Compound  Symmetry  Functional  Shear modulus of a randomly oriented polycrystal [GPa]  Aggregate Young's modulus [GPa]  Poisson coefficient ν in the isotropic approximation  C11 [GPa]  C12 [GPa]  C13 [GPa]  measured
Na3Li(SO4)2·6H2O  R3c  optB88-vdW  16.7  43.1  0.291  58.3  22.7  21.8  -
C15 Cr2Nb  -  r2SCAN+D3  64.5  178  0.381  318  215  215  shear modulus 79.6 GPa (experiment quoted from Chu et al. 1995), Young's modulus 220 GPa (Laves), Poisson's ratio 0.34 (experiment quoted from Chu et al. 1995)
L12 Rh3Zr  Pm-3m  r²SCAN  121  308  0.277  345  173  173  -
jadarite (B3HLiNaO8Si)  -  optB88-vdW  36.8  91.5  0.243  126  31.2  15.2  -
wurtzite ZnS  P63mc  vdW-DF3-opt2  32.6  85.1  0.308  120  56.4  42.2  shear modulus 33.3 GPa (single crystal), Young's modulus 87.3 GPa (single crystal), Poisson's ratio 0.31 (single crystal), C11 122 GPa (single crystal, ultrasonic), C12 66.3 GPa, C13 50.9 GPa
K2Cd(CN)4  Fd-3m  MS2  3.16  8.89  0.409  21.3  13.7  13.7  -
cubic EuO  Fm-3m  r2SCAN+D4  66.7  166  0.242  224  48.9  48.9  C11 192 GPa (78 K), C12 42.5 GPa (78 K)
chalcopyrite AlCuS2  I-42d  GGA-PBEsol  36.2  95.9  0.325  120  74.0  77.1  -
chalcopyrite CuGaS2  I-42d  AM05  39.1  102  0.300  116  67.7  69.0  -
rock-salt RbBr  Fm-3m  vdW-DF3-opt2  7.45  19.3  0.292  39.8  3.2  3.2  shear modulus 6.5 GPa (298 K, Hill average of single-crystal elastic constants, ultrasonic), Young's modulus 16.71 GPa (NaCl structure, polycrystal, 298 K, Voigt-Reuss-Hill average of single-crystal constants, from single-crystal elastic constants), Poisson's ratio 0.297 (rock salt, single crystal, 300 K, Hill average of measured single-crystal constants, ultrasonic pulse), C11 31.57 GPa (NaCl structure, single crystal, 298 K, adiabatic, ultrasonic), C12 5 GPa (295 K)
matlockite-type BaClF  P4/nmm  PBE0  19.5  50.8  0.305  72.5  23.2  34.4  C11 71.9 GPa (sound velocities), C12 28.2 GPa (sound velocities), C13 31.9 GPa (sound velocities)
NdPO4  P21/c  r2SCAN+rVV10  64.8  167  0.289  284  74.3  76.8  shear modulus 61 GPa (polycrystal), Young's modulus 157 GPa (monazite)
spinel ZnGa2O4  Fd-3m  LAK  89.7  233  0.298  259  159  159  Young's modulus 227 GPa (polycrystal)
cubic O3Sc2  -  MS2  85.3  221  0.295  283  128  128  shear modulus 90 GPa (cubic, 293 K), Young's modulus 220 GPa (cubic, 293 K), Poisson's ratio 0.288 (polycrystal, 99.8% dense, ultrasonic pulse-echo)
fluorapatite (Ca5FO12P3)  -  revTPSS  43.6  112  0.285  141  42.7  62.3  shear modulus 46.4 GPa (fluorapatite, mineral, ultrasonic), Young's modulus 120 GPa (fluorapatite, mineral, ultrasonic), Poisson's ratio 0.27 (fluorapatite), C11 139 GPa (apatite), C12 45 GPa (apatite), C13 63.1 GPa (by ultrasound, on a single crystal)
hexagonal B2Hf  -  vdW-DF3-opt2  245  559  0.141  605  70.9  134  shear modulus 228 GPa, Young's modulus 500 GPa (AlB2 type), Poisson's ratio 0.12 (298 K)